When NbW3S4Se4 in Imm2 (+3% uniaxial strain along [001]) is calculated with r2SCAN+D3(BJ), the distance from niobium to the furthest atom in its first coordination sphere is 2.565 Å and the mean transverse normal strain is -0.515 %.

When Au3VSSe3 in R3m is calculated with HSE12s, the elastic stiffness c13 is 24.13 GPa, the elastic stiffness c33 is 53.33 GPa, the elastic stiffness c44 is 17.73 GPa, the Poisson's ratio from the Hill-averaged bulk and shear moduli is 0.295, the polycrystalline longitudinal sound velocity is 2.771 km/s and the polycrystalline shear wave velocity is 1.494 km/s.

We ran WC on Cu2Cr3NbS8 in R-3m and found that its DOS near EF (about ±0.4 eV) is 0.364 states/eV per atom, its near-EF spin polarization is 31.12 % and its maximum local spin moment is 2.720 Bohr magnetons.

We ran HSE on cubic perovskite O3SiSr and found that its theoretical minimum direct energy gap is 5.454 eV and its mh* (harmonic average over directions) is 0.859 m0.

When perovskite-type CMn4 in Pm-3m (uniaxially strained by +1.2% along [001]) is calculated with GGA-PBEsol (remark: doubtful), the strain-induced change in total energy is 2.270 meV atom⁻¹ and the uniaxial stress σ (positive in tension) is 5.901 GPa.

When Na2SeS in P63mc (+0.8% biaxial strain in the (10-10) plane) is calculated with GGA-PBEsol, the volume per atom is 23.4 Å^3/atom.

We ran HSE on WC-type NNb (strained +2.25% in shear between [1-100] and [0001]) and found that its theoretical VBM–CBM gap is 0.00 eV. When unstrained NNb (phase not stated) is measured, the band gap is 0 eV (a metal, no gap).

When Y4Sb3Bi in P2/c is calculated with rMS-RPBEl, the DOS near EF (about ±0.4 eV) is 0.137 states/eV per atom.

We ran r²SCAN on MnNi3 in Pmmn and found that its net spin moment is 1.36 μ_B/atom. Experiment gives MnNi3 (Pm-3m) a saturation moment per atom of 1.015 μB (ordered, annealed 3 weeks at 470 C, extrapolated to infinite field and 0 K, specific magnetization).

We ran GGA-PBEsol on CdAl2C in P63/mmc and found that its lowest zone-center optical phonon frequency (negative if imaginary) is 25.92 1/cm.

When NiO3Ti in R32 (-3% (0001) biaxial strain) is calculated with HSE (remark: not the ground state), the theoretical VBM–CBM gap is 2.85 eV.

We ran SevenNet-l3i5 (machine-learned potential) on FeIrTi2 in P4/mmm and found that its G_VRH is 52.51 GPa, its isotropic Young's modulus in the Voigt–Reuss–Hill (VRH) scheme is 145.6 GPa, its elastic stiffness c11 is 270.1 GPa, its elastic stiffness c12 is 178.7 GPa, its elastic stiffness c13 is 181.9 GPa and its elastic stiffness c33 is 309.2 GPa.

We ran r²SCAN on Heusler Co2FeGe in Fm-3m (-3% (110) biaxial strain) (remark: doubtful: the average over energy may be far from the value at the Fermi level itself, and can even change the other way) and found that its DOS near EF (about ±0.2 eV) is 0.199 states/eV per atom, its Fermi-surface average of vF is 7.841 10⁵ m/s and its near-EF spin polarization is 45.62 %.

We ran GGA-PBEsol on Be2BiGe2P3 in C2 (remark: without LO-TO splitting) and found that its ω_max(Γ) is 597 1/cm.

We ran rVV10 on C3H3N7S3 in P-1 (remark: doubtful) and found that its effective mass of electrons is 1.26 m0.

We ran r2SCAN+SOC on perovskite CdO3Ti in Pnma and found that its volume per atom is 11.0 Å^3/atom. Measurements on CdO3Ti (Pna21) find a volume of 11.03 Å³/atom (diffraction).

We ran rVV10 on C10H18Br2N4Se2Sn in P-1 and found that its volume per atom is 11.5 Å^3/atom.

When Mo3Rh in Pm-3n (-0.75% (110) biaxial strain) is calculated with GGA-PBEsol, the volume per atom is 14.8 Å^3/atom.

We ran r²SCAN on GeInSb in Cm and found that its bulk modulus B0 is 41 GPa.

When Sb4S3Te3 in Cm is calculated with PET-OMat-S+D3(BJ) (machine-learned potential), the G_VRH is 15.14 GPa, the isotropic Young's modulus in the Voigt–Reuss–Hill (VRH) scheme is 38.75 GPa and the Poisson's ratio from the Hill-averaged bulk and shear moduli is 0.280.

When NaHS in Aem2 (on the lattice of AgHS) is calculated with rev-vdW-DF2, the effective mass of electrons is 0.36 m0.

When Al7Fe2NiRu4 in C2/m is calculated with HSE, the DOS near EF (about ±0.4 eV) is 0.220 states/eV per atom, the near-EF spin polarization is -32.34 % and the maximum local spin moment is 2.482 Bohr magnetons.

We ran HSE06+D3 on alpha-CO (uniaxially strained by -3.6% along [001]) (remark: doubtful: the cells may differ in a second way, such as a distortion that only some of them made, so their differences needn't come from the stated change) and found that its theoretical VBM–CBM gap is 7.92 eV.

We ran GGA-PBEsol on Ge2NiSr in Cmcm (+2.4% (010) biaxial strain) and found that its DOS near EF (about ±0.2 eV) is 0.536 states/eV per atom, its strain-induced change in total energy is 7.229 meV atom⁻¹ and its direction-averaged in-plane stress σip (positive for tension) is 2.574 GPa.